Crystal, Symmetry, System, Method, Remark, Result, experiment
CdHg₄Mg₂Te₇, R3m, -, HSE06, -, theoretical smallest direct gap 0.604 eV, -
B-O₅Ta₂, -, +0.75% [100] uniaxial strain, CAM-B3LYP, -, theoretical smallest direct gap 7.973 eV, "unstrained O5Ta2 (Amm2): band gap 4.0 eV (powder, diffuse reflectance)"
ScBiO3, P-1, -, HSE06, -, theoretical smallest direct gap 3.823 eV, -
O2ClF, Cc, -, HSE06+D3, -, theoretical smallest direct gap 5.845 eV, -
Ag₄O₅W, I4/m, +2% (001) biaxial strain, GAM, -, theoretical smallest direct gap 0.582 eV, -
In₂O₃, C2/m, at 4 GPa, HLE16, -, theoretical smallest direct gap 1.826 eV, "In2O3 (bixbyite, Ia-3) at ambient pressure: optical gap 3.71 eV"
AlNaS₂, R3m, -, r²SCAN, -, theoretical smallest direct gap 3.314 eV, -
C₁₀H₅ClF₂N₂OS, P1̄, -, mTASK, -, theoretical smallest direct gap 3.459 eV, -
FHS, P2₁2₁2₁, -, mBJ, -, theoretical smallest direct gap 4.545 eV, -
Cs4CdIn2Cl12, R-3m, on the lattice of Cs4CdBi2Cl12, B3LYP, -, theoretical smallest direct gap 3.340 eV, -
C₁₀H₁₂O₈, P1̄, at 4.5 GPa, mBJ, -, theoretical smallest direct gap 4.067 eV, -
C₅H₁₀N₂O₇P₂, P1̄, -, HSE06+D3, -, theoretical smallest direct gap 6.270 eV, -
Cu₂STeTl₂, Amm2, -, PBE0, -, theoretical smallest direct gap 1.573 eV, -
S, P3221, +1% uniaxial strain along [0001], HSE06+D3, -, theoretical smallest direct gap 3.539 eV; strain energy per atom 1.034 meV/atom; axial stress under uniaxial loading (tensile positive) 1.318 GPa, -
As₇B₃Ga₄, R3, -, MS0, -, theoretical smallest direct gap 2.188 eV, -
K2BiSbO4, C2, -, GW (G0W0@HSE06), -, theoretical smallest direct gap 3.422 eV, -
Au₂CsI₄Tl, I222, using the RbTlAu₂I₄ cell parameters, LC-ωPBE, -, theoretical smallest direct gap 8.501 eV, -
C₂₆H₈Br₂F₁₄N₂O₄, P1̄, at 1 GPa, PBE0, -, theoretical smallest direct gap 3.228 eV, -
Rb2Li2ZrS4, C222, -, GGA-PBEsol, -, theoretical smallest direct gap 2.851 eV, -
PbAg2GeO4, I222, -, mTASK, -, theoretical smallest direct gap 1.984 eV, -
O₃PbSn, C2/m, -, HSE06, -, theoretical smallest direct gap 3.143 eV, "O3PbSn (Fd-3m): band gap 2.8 eV (powder, UV-vis diffuse reflectance)"
C6H8Al2O4, P-1, +1% uniaxial strain along [001], HSE06+D3(BJ), -, theoretical smallest direct gap 4.385 eV, -
Ga₆O₁₂SSr₄, I4̄3m, +0.75% (001) biaxial strain, HSE06, -, theoretical smallest direct gap 3.780 eV, -
AsBCl₅GeH₃Si, P2₁/m, at 1 GPa, GW (G0W0@r2SCAN), -, theoretical smallest direct gap 4.778 eV, -
AsF₆LiRb₂, Fm3̄m, -3.6% [001] uniaxial strain, M06-SX, -, theoretical smallest direct gap 6.918 eV, -
ZrSnS2Se2, C2/m, -, HSE06, doubtful, theoretical smallest direct gap 0.680 eV, -
BiNbO₆Sn₂, R3, "+4.5% uniaxial deformation along [112̄0], cell otherwise fixed", evGW@r2SCAN, -, theoretical smallest direct gap 4.258 eV, -
HgMgS₃Zn, Imm2, -, DD-r2SCANH, -, theoretical smallest direct gap 2.603 eV, -
CaPb3Ge2O8, C2, "+1% uniaxial strain along [010], other dimensions held", HSE06, -, theoretical smallest direct gap 4.086 eV; hole conductivity effective mass (directional harmonic mean) 1.445 m₀; strain energy per atom 0.454 meV/atom; axial stress under uniaxial loading (tensile positive) 0.934 GPa, -
C₁₀H₆Se₂, P1̄, -1% (001) biaxial strain, PBEsol+D3, -, theoretical smallest direct gap 2.433 eV, -
C₃H₉In, P4₂/n, at 4.5 GPa, DD-r2SCANH+SOC, -, theoretical smallest direct gap 6.020 eV, -
SeZn, P4₂/mnm, "+1.5% (100) biaxial strain, out-of-plane dimension fixed", DD-RSH-CAM, -, theoretical smallest direct gap 2.737 eV, "unstrained SeZn (F-43m): band gap 2.67 eV (300 K, direct)"